Calculated properties

We ran PBEsol on Zn2PAt (I-42d) and found that its hole mass (harmonic mean over directions) is 0.207 m_e, its shear modulus (Hill average) is 19.28 GPa, its Young's modulus (Hill average) is 50.74 GPa, its elastic constant C11 is 61.40 GPa and its elastic constant C12 is 34.00 GPa.

We ran vdW-DF-C09 on Mg$_5$SSe$_4$ (I4/mmm) and found that its volume is 20.1 Å³ per atom.

We ran r2SCAN on Al5AsSb4 (R3m) and found that its volume is 28.1 Å³ per atom.

When CdRb$_2$F$_4$ (I4/mmm) is calculated with vdW-DF2, the formation energy is -2.87 eV per atom.

When GaScO$_3$ (R$\bar{3}$c) is calculated with r2SCAN, the computed smallest direct gap is 4.388 eV.

When BaMgAlSn2 (I-4m2) (+2.25% shear strain between [001] and [100]) is calculated with PBEsol (remark: without LO-TO splitting), the highest zone-center phonon is 238 cm⁻¹.

When SnCdCu$_2$SSe$_3$ (Cm) is calculated with PBEsol (remark: without LO-TO splitting), the highest zone-center phonon is 305 cm⁻¹.

We ran PBEsol on In$_2$Ga$_4$PSb$_5$ (P3m1) (remark: without LO-TO splitting) and found that its highest zone-center phonon is 332 cm⁻¹.

We ran PET-OMat-S (machine-learned potential) on RhMo (P2/m) and found that its volume is 14.7 Å³ per atom.

We ran r2SCAN on AgTi (Pmma) (-2.4% biaxial strain in the (010) plane) and found that its magnetic moment is 0.65 μB per atom.

We ran r2SCAN on RuTaO$_4$ (Cmmm) and found that its density of states within about 0.2 eV of the Fermi level is 0.307 states/eV per atom, its spin polarisation near the Fermi level is -77.70 % and its largest spin moment on one atom is 0.746 μB.

When GaZnAsO (Pca2$_1$) is calculated with r2SCAN, the volume is 16.5 Å³ per atom.

We ran HSE06 on Cd$_2$MgF$_6$ (P$\bar{3}$1m) and found that its computed smallest direct gap is 6.273 eV.

When RhSrGe$_3$ (I4mm) (at 7.5 GPa) is calculated with SevenNet-0 (machine-learned potential), the lowest optical phonon at the zone centre (negative if imaginary) is 52.68 cm⁻¹.

We ran LDA on Mg2YPd2 (I4/mmm) and found that its computed band gap is 0.00 eV.

When Ga5As2Sb3 (Imm2) (on the lattice of Al5As2Sb3) is calculated with GW (G0W0 from r2SCAN), the computed band gap is 0.73 eV.

We ran r2SCAN on BiNb$_3$Ta$_2$ (Amm2) and found that its volume is 19.0 Å³ per atom.

We ran GFN1-xTB (tight binding) on InGa3N3As (Cm) and found that its shear modulus (Hill average) is 35.43 GPa, its Young's modulus (Hill average) is 92.67 GPa, its Poisson's ratio (Hill average) is 0.308, its Vickers hardness (empirical estimate) is 5.350 GPa, its longitudinal speed of sound in a polycrystal is 4.699 km/s and its transverse speed of sound in a polycrystal is 2.477 km/s.

We ran optB88-vdW on Pt3SSe5 (P3m1) and found that its volume is 20.9 Å³ per atom.

We ran r2SCAN on Hg$_4$As$_5$P$_3$ (P1) (remark: doubtful) and found that its hole mass (harmonic mean over directions) is 0.494 m_e.

We ran SCAN+rVV10 on alpha-As2Te3 (C2/m) and found that its volume is 28.6 Å³ per atom. Experiment gives it a volume of 28.47 Å³/atom (diffraction).

When BaCoRhGe2 (I-4m2) is calculated with r2SCAN, the lattice constant a is 4.088 Å, the lattice constant c is 12.31 Å, the density is 7.171 g/cm³ and the mean distance to the nearest neighbour is 2.589 Å.

When Pt$_3$SnHfSe$_{10}$ (P3m1) (at 1.5 GPa) is calculated with r2SCAN+rVV10, the density of states within about 0.4 eV of the Fermi level is 0.158 states/eV per atom.

When ZnTe (P4$_2$/mnm) is calculated with TASK, the computed smallest direct gap is 2.733 eV. In the lab, ZnTe (zincblende, F-43m) shows a band gap of 2.28 eV (300 K).

When NaBGeO4 (I-4) is calculated with HSE06, the formation energy is -2.15 eV per atom.

When ZnCdMg$_6$S$_8$ (P4/mmm) is calculated with HSE06, the volume is 17.8 Å³ per atom.

When In$_3$AlSbAs$_3$ (Pm) is calculated with PET-OMat-S (machine-learned potential), the elastic Debye temperature is 231.8 K.

We ran PBEsol on Si$_4$GeSn$_3$ (P2) (+2.4% uniaxial strain along [001]) and found that its lowest optical phonon at the zone centre (negative if imaginary) is 49.51 cm⁻¹.

We ran r2SCAN on Ni$_3$Pt (R$\bar{3}$m) and found that its computed band gap is 0.00 eV.

We ran HSE06 on CdP$_2$ (Pna2$_1$) (+2.4% biaxial strain in the (001) plane) and found that its lowest optical phonon at the zone centre (negative if imaginary) is 59.46 cm⁻¹.

We ran PBEsol on Zr$_4$CN (I$\bar{4}$m2) and found that its bulk modulus is 159 GPa.

We ran SevenNet-0 (machine-learned potential) on Fe2IrZn (P4/mmm) and found that its volume is 13.1 Å³ per atom.